{"compound": "Hf3Zr2SSe9", "space_group": "P3m1", "system": "neutral Zr-on-Hf antisite (site 1 of 3), 45-atom cell", "method": "HSE06+D3(BJ)", "calculated maximum bandgap in the neighbourhood of the Fermi energy [eV]": 1.026, "calculated energy of the lowest unoccupied state relative to the highest occupied state [eV]": 1.026}
{"compound": "PbRb2O3", "space_group": "Pnma", "system": "substitutional tin impurity at the lead site, 1 of 4 replaced", "method": "HSE06", "calculated maximum bandgap in the neighbourhood of the Fermi energy [eV]": 2.915, "calculated energy of the lowest unoccupied state relative to the highest occupied state [eV]": 2.915}
{"compound": "AgH4WNS4", "space_group": "I-4", "method": "mBJ", "calculated maximum bandgap in the neighbourhood of the Fermi energy [eV]": 2.095, "calculated energy of the lowest unoccupied state relative to the highest occupied state [eV]": 2.095}
{"compound": "TiPb3O5", "space_group": "P21", "system": "substitutional antimony impurity at the lead site (site 2 of 3), 1 of 12 replaced", "method": "HSE06", "calculated maximum bandgap in the neighbourhood of the Fermi energy [eV]": 3.156, "calculated energy of the lowest unoccupied state relative to the highest occupied state [eV]": 0.000}
{"compound": "chalcopyrite AlCuS2", "system": "substitutional germanium impurity at the copper site, 1 of 10 replaced", "method": "HSE06", "calculated maximum bandgap in the neighbourhood of the Fermi energy [eV]": 1.700, "calculated energy of the lowest unoccupied state relative to the highest occupied state [eV]": 0.562, "total magnetic moment per cell [μB]": 1, "largest local spin magnetic moment μ_spin [μB]": 0.294, "lab value": "undoped AlCuS2 (I-42d): band gap = 3.49 eV (300 K, optical)"}
{"compound": "ZrAg3NaSe4", "space_group": "P-43m", "method": "PBEsol", "calculated maximum bandgap in the neighbourhood of the Fermi energy [eV]": 1.118, "calculated energy of the lowest unoccupied state relative to the highest occupied state [eV]": 1.118}
{"compound": "MoFr2OCl5", "space_group": "I4mm", "system": "neutral oxygen vacancy, 36-atom supercell", "method": "PBEsol", "remark": "doubtful: the cell isn't fully relaxed", "calculated maximum bandgap in the neighbourhood of the Fermi energy [eV]": 1.123, "calculated energy of the lowest unoccupied state relative to the highest occupied state [eV]": 0.022}
{"compound": "YFBr2", "system": "neutral F vacancy in a sheet, 36-atom cell", "method": "HSE12s", "calculated maximum bandgap in the neighbourhood of the Fermi energy [eV]": 3.704, "calculated energy of the lowest unoccupied state relative to the highest occupied state [eV]": 1.337, "total magnetic moment per cell [μB]": 1, "largest local spin magnetic moment μ_spin [μB]": 0.192}
{"compound": "AcNa2KI6", "space_group": "R3", "system": "neutral actinium on the sodium site (site 1 of 2), 30-atom supercell", "method": "HSE06", "calculated maximum bandgap in the neighbourhood of the Fermi energy [eV]": 3.070, "calculated energy of the lowest unoccupied state relative to the highest occupied state [eV]": 1.046, "total magnetic moment per cell [μB]": 2, "largest local spin magnetic moment μ_spin [μB]": 0.308}
{"compound": "Al4N3P", "space_group": "Pm", "method": "AM05", "calculated maximum bandgap in the neighbourhood of the Fermi energy [eV]": 0.564, "calculated energy of the lowest unoccupied state relative to the highest occupied state [eV]": 0.564}
{"compound": "NiCl2", "space_group": "P63mc", "method": "HSE06", "calculated maximum bandgap in the neighbourhood of the Fermi energy [eV]": 4.123, "calculated energy of the lowest unoccupied state relative to the highest occupied state [eV]": 4.123, "largest local spin magnetic moment μ_spin [μB]": 1.631, "lab value": "NiCl2 (CdCl2 type, R-3m): ordered moment = 2.11 μB (for Ni); NiCl2 (R-3m): band gap = 4.7 eV"}
{"compound": "ZnSnSeTe", "space_group": "Cm", "system": "neutral zinc vacancy, 36-atom supercell", "method": "HSE06", "calculated maximum bandgap in the neighbourhood of the Fermi energy [eV]": 0.966, "calculated energy of the lowest unoccupied state relative to the highest occupied state [eV]": 0.966}
{"compound": "CoNa4O4", "space_group": "P-1", "method": "HSE06", "remark": "not the ground state", "calculated maximum bandgap in the neighbourhood of the Fermi energy [eV]": 3.115, "calculated energy of the lowest unoccupied state relative to the highest occupied state [eV]": 3.115, "largest local spin magnetic moment μ_spin [μB]": 3.191}
{"compound": "Al2GaSc2N5", "space_group": "Imm2", "system": "neutral aluminum on the scandium site (site 1 of 2), 50-atom supercell", "method": "LDA", "calculated maximum bandgap in the neighbourhood of the Fermi energy [eV]": 2.418, "calculated energy of the lowest unoccupied state relative to the highest occupied state [eV]": 2.418}
{"compound": "MgCN2", "space_group": "R-3m", "method": "LC-ωPBE", "calculated maximum bandgap in the neighbourhood of the Fermi energy [eV]": 10.44, "calculated energy of the lowest unoccupied state relative to the highest occupied state [eV]": 10.44}
{"compound": "thortveitite-type In2Si2O7", "system": "substitutional zinc impurity at the indium site, 1 of 6 replaced", "method": "r2SCANh", "calculated maximum bandgap in the neighbourhood of the Fermi energy [eV]": 4.086, "calculated energy of the lowest unoccupied state relative to the highest occupied state [eV]": 0.000, "total magnetic moment per cell [μB]": 0.999, "largest local spin magnetic moment μ_spin [μB]": 0.178}
{"compound": "PbCdRb2", "space_group": "Cmcm", "system": "neutral rubidium vacancy, 32-atom supercell", "method": "HSE06", "calculated maximum bandgap in the neighbourhood of the Fermi energy [eV]": 0.207, "largest local spin magnetic moment μ_spin [μB]": 0.063}
{"compound": "LiLa2MoO6", "space_group": "P21/c", "system": "N substituting for O (site 2 of 3), 1 in 24", "method": "HISS", "remark": "doubtful: the cell may not be fully relaxed", "calculated maximum bandgap in the neighbourhood of the Fermi energy [eV]": 2.477, "calculated energy of the lowest unoccupied state relative to the highest occupied state [eV]": 2.477}
{"compound": "beta-ZnP2", "system": "substitutional boron impurity at the phosphorus site (site 4 of 4), 1 of 16 replaced", "method": "HSE06", "remark": "doubtful: the moment doesn't fit the electron count, so bands are partly filled on this k-mesh", "calculated maximum bandgap in the neighbourhood of the Fermi energy [eV]": 0.765, "calculated energy of the lowest unoccupied state relative to the highest occupied state [eV]": 0.000, "total magnetic moment per cell [μB]": 1.001, "largest local spin magnetic moment μ_spin [μB]": 0.191, "lab value": "undoped ZnP2 (beta, monoclinic, P21/c): band gap = 1.6 eV (exciton optical spectroscopy)"}
{"compound": "CdAg4Ge2S7", "space_group": "Cc", "method": "HISS", "calculated maximum bandgap in the neighbourhood of the Fermi energy [eV]": 2.395, "calculated energy of the lowest unoccupied state relative to the highest occupied state [eV]": 2.395}
{"compound": "Sn2CaSrTe4", "space_group": "P2/m", "system": "neutral tellurium vacancy (next to 2 Ca, 3 Sn and 1 Sr), 32-atom supercell", "method": "DD-RSH-CAM", "calculated maximum bandgap in the neighbourhood of the Fermi energy [eV]": 1.180, "calculated energy of the lowest unoccupied state relative to the highest occupied state [eV]": 1.180}
{"compound": "ordered In0.25Ga0.75As", "space_group": "Pmm2", "system": "substitutional aluminum impurity at the indium site, 1 of 4 replaced", "method": "DD-RSH-CAM", "calculated maximum bandgap in the neighbourhood of the Fermi energy [eV]": 1.171, "calculated energy of the lowest unoccupied state relative to the highest occupied state [eV]": 1.171, "lab value": "In0.25Ga0.75As (alloy, F-43m): band gap = 1.18 eV (film, strained on GaAs, optical measurement)"}
{"compound": "Cd6S4SeTe", "space_group": "P1", "system": "In substituting for Cd (next to 2 S, 1 Se and 1 Te), 1 in 12", "method": "HSE06", "calculated maximum bandgap in the neighbourhood of the Fermi energy [eV]": 0.880, "calculated energy of the lowest unoccupied state relative to the highest occupied state [eV]": 0.000}
{"compound": "SnZn2SiN4", "space_group": "Pmn21", "system": "substitutional germanium impurity at the silicon site, 1 of 4 replaced", "method": "HSE06", "calculated maximum bandgap in the neighbourhood of the Fermi energy [eV]": 2.463, "calculated energy of the lowest unoccupied state relative to the highest occupied state [eV]": 2.463}
{"compound": "Ti3Pb2SrO9", "space_group": "Pm", "system": "substitutional zirconium impurity at the titanium site (site 2 of 3), 1 of 6 replaced", "method": "HSE06", "calculated maximum bandgap in the neighbourhood of the Fermi energy [eV]": 3.464, "calculated energy of the lowest unoccupied state relative to the highest occupied state [eV]": 3.464}
{"compound": "MoO3", "space_group": "P1", "method": "HSE06", "calculated maximum bandgap in the neighbourhood of the Fermi energy [eV]": 3.017, "calculated energy of the lowest unoccupied state relative to the highest occupied state [eV]": 3.017, "lab value": "MoO3 (Pnma): band gap = 2.8 eV (powder, diffuse reflectance)"}
{"compound": "Cu2MgGeTe4", "space_group": "I-42m", "system": "substitutional arsenic impurity at the tellurium site, x_As = 5%", "method": "HSE06", "calculated maximum bandgap in the neighbourhood of the Fermi energy [eV]": 0.854, "calculated energy of the lowest unoccupied state relative to the highest occupied state [eV]": 0.000}
{"compound": "sphalerite ZnSe", "method": "mBJ", "calculated maximum bandgap in the neighbourhood of the Fermi energy [eV]": 2.816, "calculated energy of the lowest unoccupied state relative to the highest occupied state [eV]": 2.816, "lab value": "band gap = 2.7 eV (zincblende, 298 K)"}
{"compound": "Sn3Pb3SSe5", "space_group": "P3m1", "system": "neutral native sulfur interstitial, 36-atom supercell", "method": "HSE06", "calculated maximum bandgap in the neighbourhood of the Fermi energy [eV]": 0.723, "calculated energy of the lowest unoccupied state relative to the highest occupied state [eV]": 0.723}
{"compound": "Zn3Mg4O7", "space_group": "R3", "system": "substitutional gallium impurity at the zinc site, 1 of 6 replaced", "method": "TPSS", "calculated maximum bandgap in the neighbourhood of the Fermi energy [eV]": 2.354, "calculated energy of the lowest unoccupied state relative to the highest occupied state [eV]": 0.000}
{"compound": "ZnCd5S4Se2", "space_group": "P1", "method": "HSE06", "calculated maximum bandgap in the neighbourhood of the Fermi energy [eV]": 1.934, "calculated energy of the lowest unoccupied state relative to the highest occupied state [eV]": 1.934}
{"compound": "GeSi11", "space_group": "R3", "system": "neutral silicon on the germanium site, 48-atom supercell", "method": "HSE06", "calculated maximum bandgap in the neighbourhood of the Fermi energy [eV]": 0.950, "calculated energy of the lowest unoccupied state relative to the highest occupied state [eV]": 0.950}